Computed values

According to PBEsol, sodium antimony hexafluoride (Fm-3m, #225) has a ν_VRH of 0.320, a longitudinal acoustic velocity (polycrystalline average) of 3.396 km s⁻¹, a polycrystalline shear wave velocity of 1.749 km s⁻¹ and a Debye temperature from elastic constants of 219.6 K.

At the rev-vdW-DF2 level, TiSnS4 (P-3m1, #164) (lattice parameters set to HfSnS4 values) shows a directionally averaged hole effective mass (harmonic mean) of 0.869 m₀.

At the PBEsol level, GaAlCO (P3m1, #156) shows a compression modulus of 127 GPa.

At the PET-MAD-S 1.6 (machine-learned potential) level, zinc-blende Si0.5Ge0.5 shows a cell volume per atom of 21 Å³ per atom.

At the LDA level, rock-salt scandium monoantimonide (uniaxially strained by -2% along [001]) shows a lowest zone-center optical phonon frequency (negative if imaginary) of 224.5 cm^-1.

According to rVV10, TiMn2 (P63/mmc, #194) has a N(E) within ~0.4 eV of EF of 1.302 states/eV per atom.

At the LDA level, HfNbN2 (P-6m2, #187) shows a N(E) within ~0.2 eV of EF of 0.345 states/eV per atom and an average Fermi velocity of 4.571 10⁵ m/s.

According to PET-OMat-S+D3(BJ) (machine-learned potential), HfCl4 (P2/c) has a cell volume per atom of 27 Å³ per atom. When HfCl4 (P2/c) is measured, the volume is 27.35 Å³/atom (diffraction).

According to PBEsol, InGa3B2N6 (P3m1) has a directionally averaged hole effective mass (harmonic mean) of 0.717 m₀.

At the PBE+D3(BJ) level, BiSb3SeTe5 (Cm, #8) (-1.2% biaxial strain parallel to (100)) shows an a-axis length of 20.19 Å, a b-axis length of 4.205 Å, a c of 7.295 Å, a mass per unit volume of 6.974 g/cm3, a mean distance to the closest neighbouring atom of 2.966 Å and a d_min(Sb–first shell) of 2.812 Å.

At the r2SCAN+rVV10 level, Heusler YbAu2In (remark: doubtful: it includes the strain energy of another functional's geometry) shows an enthalpy of formation of -0.8 eV/atom.

At the PBEsol level, ordered AlP0.75As0.25 (Amm2, #38) shows a mass per unit volume of 2.722 g/cm3, a mean distance to the closest neighbouring atom of 2.379 Å, an a-axis length of 3.906 Å, a b-axis length of 7.808 Å, a c of 11.03 Å and an average distance from the Al site to its 4 nearest neighbors of 2.391 Å.

At the PBE level, La5YO9 (R3, #146) shows an a-axis length of 6.748 Å, a c of 18.41 Å, a mass per unit volume of 6.363 g/cm3, a mean distance to the closest neighbouring atom of 2.379 Å, a d_min(La–first shell) of 2.352 Å and a distance from lanthanum to the furthest atom in its first coordination sphere of 2.757 Å.

At the PBE level, PdPtGeSi (Pm) shows a Fermi-level density of states of 0.297 states/eV per atom.

At the PBE level, CuPt-ordered Ga0.5Al0.5As shows an a-axis length of 4.058 Å, a c of 19.87 Å, a mass per unit volume of 4.336 g/cm3 and a mean distance to the closest neighbouring atom of 2.482 Å.

According to r2SCAN+D3(BJ), LiAg2Ga (Fm-3m, #225) has a cell volume per atom of 15 Å³ per atom.

At the PBE level, InGaAlP3 (Imm2) (+2% biaxial strain in the (001) plane, other dimensions held) (remark: without LO-TO splitting) shows a highest Γ-point phonon frequency of 397 cm^-1.

At the MACE-MPA-0 (machine-learned potential) level, ordered Cd0.5Zn0.5O (Cm, #8) (Cm site ordering, fraction of unlike pairs = 50%) shows a cell volume per atom of 15 Å³ per atom.

According to PBEsol, TaSbO5 (Pm) (-3% biaxial strain in the (001) plane) (remark: without LO-TO splitting) has a highest Γ-point phonon frequency of 978 cm^-1.

According to PBE, HfV6Al6 (P6/mmm) has a cell volume per atom of 16 Å³ per atom.

According to PBEsol, Cs2CuScCl6 (P-3m1, #164) ((11-20)-plane biaxial strain: -1.5%, cell clamped out of plane) has a mean distance to the closest neighbouring atom of 2.692 Å, a d_min(Sc–first shell) of 2.469 Å and a distance from scandium to the furthest atom in its first coordination sphere of 2.473 Å.

At the EAM (force field) level, Co3Pd (R-3m) shows a compression modulus of 177 GPa.

At the MACE-MPA-0+D3(BJ) (machine-learned potential) level, Zn3SO2 (Cmc21, #36) shows an enthalpy of formation of -1.3 eV/atom.

At the PBEsol+D3(BJ)+SOC level, AuCu3Sn4 (P2/m) shows a N(E) within ~0.2 eV of EF of 0.319 states/eV per atom.

At the SevenNet-l3i5 (machine-learned potential) level, ordered Mg0.25Cd0.5Zn0.25O (P3m1, #156) shows a compression modulus of 105 GPa.

According to PBE+U, Na4VFe3O8 (C2/m, #12) has a cell volume per atom of 11 Å³ per atom.

At the PBEsol level, HfTiCu2Ge2 (Cmmm) shows a mass per unit volume of 9.233 g/cm3, a mean distance to the closest neighbouring atom of 2.552 Å, an a-axis length of 5.208 Å, a b-axis length of 13.22 Å and a c of 5.211 Å.

At the LDA level, TiSnS3Se (P3m1, #156) ((0001)-plane biaxial strain: +2.4%, cell clamped out of plane) shows an energy difference ΔE with respect to the unstrained lattice of 12.22 meV per atom and a mean in-plane stress σ∥ (positive = tensile) of 3.747 GPa.

At the LDA level, AuCuSn2 (R3, #146) shows a N(E) within ~0.4 eV of EF of 0.374 states/eV per atom.

According to PBEsol, Hf3CoRu2B3 (Amm2) (+1% biaxial strain in the (100) plane) (remark: doubtful: the average over energy may be far from the value at the Fermi level itself, and can even change the other way) has a N(E) within ~0.2 eV of EF of 0.236 states/eV per atom.

According to PBE, Fe5CuSe6 (R-3, #148) (+1.5% biaxial strain parallel to (0001)) has a cell volume per atom of 16 Å³ per atom.

According to PBEsol, ordered AlP0.25As0.75 (P-43m, #215) (+2% axial strain along [001] at fixed cross-section) has an energy difference ΔE with respect to the unstrained lattice of 3.022 meV per atom and a uniaxial tensile stress (negative in compression) of 2.224 GPa.